First-principles data

1. NbGaCl6 (R-3): DFT-HSE06 computed direct band gap 2.028 eV
2. lithium oxide Li2O (#225), +2.25% shear deformation between [001] and [110]: DSH computed direct band gap 9.313 eV
3. barium tin fluoride BaSnF6 (#166): revTPSS computed direct band gap 5.502 eV
4. TeOF2 (#1): DD-r2SCANH computed direct band gap 6.020 eV
5. ordered AgIn0.5Ga0.5Te2 (#82): evGW@r2SCAN computed direct band gap 1.136 eV; vs expt.: AgIn0.5Ga0.5Te2 (alloy, I-42d): band gap 1.16 eV (film, 295 K, optical absorption edge)
6. potassium calcium arsenide KCaAs (#129): DD-r2SCANH computed direct band gap 2.819 eV
7. ordered Cu2CdSi0.5Ge0.5S4 (#6): DFT-PBEsol computed direct band gap 0.697 eV
8. Sr2CdAsSb (Cmc21), +1.5% biaxial strain in the (010) plane, other dimensions held: DFT-HSE06 computed direct band gap 0.904 eV, elastic strain energy 4.213 meV per atom, mean in-plane stress σ∥ (positive = tensile) 1.377 GPa